Calculated properties

When calcite-type GaBO3 is calculated with DFT (r2SCAN), the theoretical band-gap energy is 4.39 eV.
When Li2TaNbO6 (No. 148) ((0001) plane strained biaxially by +3%, remaining dimensions unchanged) is calculated with MACE-MPA-0 (machine-learned potential), the minimum optical phonon frequency ω_min at the Γ point (imaginary modes negative) is -147.0 cm⁻¹.
When GeBiSbS4 (No. 119) is calculated with DFT (PBEsol) (remark: without LO-TO splitting), the top zone-centre optical mode is 225 cm⁻¹.
When SiC (No. 8) is calculated with DFT (PBE), the ρ_calc is 3.078 g/cm³, the average distance from each atom to its closest neighbor is 1.801 Å, the cell length a is 10.50 Å, the unit-cell edge length b is 3.027 Å, the lattice parameter c is 7.870 Å and the ∠(a, c) of the conventional cell is 120.2 degrees. Experiment gives SiC (4-layer polytype, P63mc) a density of 3.21 g/cm³ (ceramic, sintered, mixed 4H/6H, powder with 0.6 wt% O).
When ZnSe (No. 186) (constrained to the ZnS lattice) is calculated with DFT (PBE), the conduction-band effective mass is 0.12 m_0. When unstrained ZnSe (zincblende, F-43m) is measured, the electron mass is 0.145 m_e (300 K).
We ran PET-OMAD-S (machine-learned potential) on HfO2 (Pca21) (-0.75% biaxial strain in the (001) plane) and found that its volume per atom is 10.8 Å³ per atom. Experiment gives unstrained HfO2 (P21/c) a volume of 11.53 Å³/atom (diffraction).
We ran DFT (PBE) on Ga3AlP4 (No. 38) (-2% (001) biaxial strain) and found that its theoretical Eg^dir is 1.592 eV.
We ran DFT (PBEsol) on a sheet of MoReSe4 (uniaxially strained in-plane by -1.6%, normal to a shortest lattice vector) and found that its mean density of states in a window of roughly ±0.2 eV centred on EF is 0.485 states/eV per atom.
When GeSi3O8 (Cmmm) is calculated with DFT (PBE), the theoretical Eg^dir is 3.763 eV.
When LiNbO2 (No. 194) (under 4.5 GPa pressure) is calculated with mBJ, the theoretical Eg^dir is 1.913 eV.
We ran CHGNet 0.3.0 (machine-learned potential) on WO3 (Pm-3m) (-1% biaxial strain in the (110) plane) and found that its strain energy is 2.804 meV atom⁻¹ and its mean in-plane stress σ∥ (positive = tensile) is -3.203 GPa.
We ran PBEsol+D3 on GeSiO4 (No. 65) and found that its volume per atom is 8.7 Å³ per atom.
When SnTiS4 (P2/m) is calculated with PBE+D3(BJ), the ρ_calc is 3.987 g/cm³, the average distance from each atom to its closest neighbor is 2.467 Å, the cell length a is 5.588 Å, the unit-cell edge length b is 3.522 Å, the lattice parameter c is 6.240 Å and the ∠(a, c) of the conventional cell is 91.21 degrees.
When alpha-cristobalite SiO2 (P41212) is calculated with PET-OMat-S (machine-learned potential) (remark: without LO-TO splitting), the top zone-centre optical mode is 1176 cm⁻¹. In the lab, it shows a highest zone-centre phonon of 1196 cm⁻¹ (powder, infrared spectroscopy).
When Ta2MoRu3Si3 (No. 38) is calculated with DFT (PBE) (remark: doubtful: it includes the strain energy of another functional's geometry), the E_form is -0.53 eV per atom.
We ran DFT-LDA on Pd3Bi2AlBr2 (No. 119) and found that its volume per atom is 22.0 Å³ per atom.